Calculated properties

MgZr2Ti in P4/mmm
functional: PBEsol+DMFT
maximum long-time d-shell magnetic moment in the paramagnetic phase: 0.083 Bohr magnetons
maximum equal-time d-shell moment: 1.626 Bohr magnetons
mass enhancement factor: 1.033

β-tungsten trioxide in Pbcn, no. 60, +1% uniaxial strain along [100], other dimensions held
functional: DFT (PBEsol)
lowest ω$_{opt}$(Γ) (< 0 if imaginary): 33.26 cm-1

TiPtGe in P63mc
functional: PET-OMAD-S (machine-learned potential)
remark: without LO-TO splitting
highest-frequency Γ mode without LO–TO splitting: 250 cm-1

Fr$_2$RbH$_3$ in I4/mmm, no. 139
functional: PBEsol+SOC
remark: doubtful: it includes the strain energy of another functional's geometry
enthalpy of formation: -0.13 eV/atom

ZrSnPtS6 in P3m1
functional: optPBE-vdW
lowest ω$_{opt}$(Γ) (< 0 if imaginary): 19.09 cm-1

VMo$_5$Al$_2$ in P-4m2, no. 115
functional: SOGGA11
enthalpy of formation: -0.28 eV/atom

Rb2NaInBr4 in P2/m
functional: SevenNet-l3i5 (machine-learned potential)
bulk modulus B$_0$: 15 GPa

LiBaInBi$_2$ in I-4m2, no. 119
functional: PBEsol+D3(BJ)
remark: doubtful: it includes the strain energy of another functional's geometry
enthalpy of formation: -0.59 eV/atom

Cu$_2$CdI$_4$ in I-42m, no. 121
functional: GFN1-xTB (tight binding)
C$_{13}$: 13.91 GPa
C$_{33}$: 28.97 GPa
C$_{44}$: 13.18 GPa
Poisson's ratio from the Hill-averaged bulk and shear moduli: 0.265
isotropic aggregate V$_P$: 2.536 km/s
transverse wave speed c$_T$ in a polycrystalline solid: 1.435 km/s

RuAl$_2$ in I4/mmm, no. 139, +0.75% uniaxial strain along [001]
functional: r2SCAN meta-GGA
a-axis lattice constant: 3.116 angstrom
lattice constant c: 8.504 angstrom
crystal density: 6.234 g/cm3
mean distance to the closest neighbouring atom: 2.583 angstrom
minimum first-shell coordination distance d$_{min}$ of Al: 2.583 angstrom
longest Al bond length in the first coordination shell: 3.116 angstrom
experiment: unstrained RuAl2 (Fddd): density = 6.206 g/cm³ (X-ray)

TiSiSb in P4/nmm, no. 129
functional: PET-MAD-S 1.6 (machine-learned potential)
enthalpy of formation: -0.48 eV/atom

cinnabar-type mercuric oxide
functional: rVV10
volume per atom: 17.1 Å³/atom
experiment: HgO (Imm2): volume = 16.13 Å³/atom (diffraction)

LaGaSe2 in Pm
functional: HSE06 hybrid DFT
theoretical direct band gap: 1.578 eV
direction-averaged hole mass m$_h$ (harmonic mean): 0.318 m0

NaBrF$_2$ in P6$_3$/mmc, no. 194, at 8 GPa
functional: HSE06 hybrid DFT
theoretical direct band gap: 2.637 eV

potassium nitrite in C2, no. 5
functional: DFT-LDA
enthalpy of formation: -1.19 eV/atom
experiment: KNO2 (phase not stated): formation enthalpy = -370.3 kJ/mol (298 K)

xenon difluoride in I4/mmm, no. 139, at 4 GPa
functional: HSE06+D3
theoretical energy band gap: 4.10 eV

ScZrSnC in P-3m1, no. 164
functional: HSE06 hybrid DFT
volume per atom: 18.0 Å³/atom

ordered In$_{0.25}$Ga$_{0.75}$Sb$_{0.5}$As$_{0.5}$ in R3m, no. 160
functional: r2SCAN meta-GGA
volume per atom: 27.2 Å³/atom

Mg3Cd2HgS6 in P3m1
functional: PET-OMat-S (machine-learned potential)
remark: without LO-TO splitting
highest-frequency Γ mode without LO–TO splitting: 367 cm-1

NaLaLiInCl$_6$ in R3, no. 146
functional: PET-OMAD-S (machine-learned potential)
C$_{11}$: 7.69 GPa
C$_{12}$: 29.33 GPa
C$_{13}$: 10.86 GPa
C$_{33}$: 22.43 GPa
C$_{44}$: -5.92 GPa
maximum phonon frequency at Γ (simulation cell): 232.6 cm-1

ScC$_2$ in P6/mmm, no. 191
functional: GW (G0W0@PBE)
N(E) within ~0.2 eV of E$_F$: 0.295 states/eV per atom
average v$_F$: 7.293 10⁵ m/s

Nb$_2$Pd in I4/mcm, no. 140, -2.4% biaxial strain in the (001) plane
functional: WC
N(E) within ~0.2 eV of E$_F$: 1.148 states/eV per atom
energy difference ΔE with respect to the unstrained lattice: 23.90 meV/atom
average in-plane stress (tensile positive): -9.514 GPa

Ba2AlSi3 in Imm2, on the lattice of Ca2AlSi3
functional: optB88-vdW
N(E) within ~0.2 eV of E$_F$: 0.447 states/eV per atom

PtNiSi in P3m1, +3.6% uniaxial strain along [1-100]
functional: N12
remark: doubtful: it relaxed to a cell whose proportions differ from the given one's by over 8%
volume per atom: 12.9 Å³/atom